Computed values

We ran MACE-MPA-0 (machine-learned potential) on MnFe5Sn2Ge2 in No. 8 and found that its volume is 15.1 Å³ per atom. We ran PBEsol on TlInNP in R3m (at 1.5 GPa) and found that its lattice constant a is 3.817 angstrom, its c-axis length is 19.49 angstrom, its D_calc is 7.376 g/cc, its mean nearest-neighbour distance is 2.312 angstrom, its shortest P nearest-neighbour distance is 2.497 angstrom and its longest P bond length in the first coordination shell is 2.544 angstrom. When CoCaCr4O8 in No. 216 is calculated with LDA+U (remark: not the ground state), the maximum local spin moment is 2.952 μB. In the lab, unstrained SnSe (Fm-3m) shows a volume of 27.27 Å³/atom (diffraction). We ran LDA on β-SnSe in Cmcm (+2% biaxial strain in the (010) plane) and found that its volume is 25.6 Å³ per atom. When Si2N2O in No. 36 is calculated with GLLB-SC, the calculated VBM–CBM gap is 8.03 eV. When MgCoF4 in No. 65 is calculated with PBEsol+U, the maximum local spin moment is 2.789 μB. When Co4HfZrSi4 in No. 12 is calculated with PET-OMat-S (machine-learned potential), the bulk modulus B0 is 180 GPa. We ran PET-MAD-S 1.6 (machine-learned potential) on ordered AlAs0.5Sb0.5 in No. 115 (+2% uniaxial strain along [110], other dimensions held) and found that its E_strained − E_unstrained is 2.818 meV per atom and its tension-positive uniaxial stress is 1.714 GPa. We ran SevenNet-0 (machine-learned potential) on MnFe2CoNi8 in No. 12 and found that its bulk modulus B0 is 174 GPa. We ran optB88-vdW on ordered Si0.5Sn0.5 in No. 186 and found that its calculated VBM–CBM gap is 0.18 eV. We ran revTPSS on CaPbCl4 in No. 129 and found that its mh* (harmonic average over directions) is 1.742 m_e. We ran PET-OMAD-S (machine-learned potential) on NbMo3N4 in No. 164 and found that its polycrystalline shear modulus in the Voigt-Reuss-Hill approximation is 200.6 GPa, its Hill-averaged Young's modulus is 502.4 GPa, its C11 is 516.1 GPa, its C12 is 223.9 GPa, its C13 is 221.5 GPa and its C33 is 703.3 GPa.